Q: What does DFT-PBEsol give for Cs4F2ICl in #83?
A: The ε∞ (isotropic average) is 2.798, the polarization-averaged long-wavelength refractive index is 1.673 and the birefringence Δn (ne − no) is 0.056.

Q: What does DFT (LDA) give for a 2D form of 3R-tungsten disulphide in #160 (3 layers thick) (remark: doubtful)?
A: The ionization energy is 5.23 eV.
When WS2 (R3m) is measured, the ionisation energy is 5.74 eV (film, 1 layer).

Q: What does DFT-PBE give for LaSO (110) in #64 (8.1 Å thick)?
A: The conduction band minimum below the vacuum level is 1.85 eV.

Task: estimate the DFT-PBEsol result for the (010) surface of SiGe2N4 in P21/m (7.6 Å film).
Answer: ionization energy 5.92 eV

Task: estimate the PBE+D3(BJ) result for the (001) surface of alpha-cristobalite SiO2 in P41212 (7.0 Å film).
Answer: conduction band minimum below the vacuum level 4.56 eV
In the lab, SiO2 (phase not stated) shows an electron affinity of 0.9 eV.

Q: What does DFT-PBEsol give for Ni6Co3RuFe2 in #8?
A: The V/N is 10.7 Å^3/atom.

Q: What does DFT-r2SCAN give for NbTa2C3 (10-10) in #164 (5.4 Å thick) (remark: doubtful: it includes the strain energy of another functional's geometry)?
A: The surface formation energy is 3.36 J/m².

Q: What does DFT-PBEsol give for Pb substituting for Ag in rock-salt AgCl in Fm-3m (1 in 16)?
A: The lattice parameter a is 5.506 Å, the ⟨d⟩ from the doped site to its 6 NNs is 2.857 Å and the per-atom volume change ΔV/V0 is 3.465 %.

Q: What does DFT (LDA) give for RbSb2S4 in #2 (remark: doubtful: it includes the strain energy of another functional's geometry)?
A: The ΔEf is -0.58 eV atom⁻¹.

Task: estimate the DFT-PBEsol result for rhenium in #194.
Answer: density of states within about 0.2 eV of the Fermi energy 0.707 states/eV per atom and average Fermi velocity 5.446 10⁵ m/s

Q: What does DFT-PBE give for InScY2N4 (100) in #139 (9.5 Å thick)?
A: The surface formation energy is 0.85 J/m².

Q: What does DFT-PBEsol give for iron platinum (11-20) in #166 (8.1 Å thick)?
A: The surface formation energy is 2.34 J/m².

Q: What does DFT-PBEsol give for SnSiO4 in #3?
A: The lattice parameter a is 5.752 Å, the cell parameter along the b axis is 4.985 Å and the c is 9.318 Å.

Task: estimate the RPBE result for V_C^0 (next to 3 Si and 1 Ti) in TiSiC2 in #160 (-1% biaxial epitaxial strain on (0001) (ordered-phase indexing), 64-atom simulation cell, elemental phases as reference) (remark: doubtful: it includes the strain energy of another functional's geometry).
Answer: energy of formation 2.16 eV

Task: estimate the DFT-PBEsol result for brunogeierite (iron orthogermanate).
Answer: highest spin magnetic moment among all atomic sites 3.560 μ_B
In the lab, Fe2GeO4 (Fd-3m) shows an ordered moment of 4.05 μB (for Fe, the largest amplitude of a modulated moment, at 1.8 K, by neutron diffraction, on a powder).

Task: estimate the PBE+D3(BJ) result for a neutral O interstitial in NbW3S2Se6 in P1 (24-atom cell).
Answer: maximum displacement of a host atom from its unrelaxed position 0.109 Å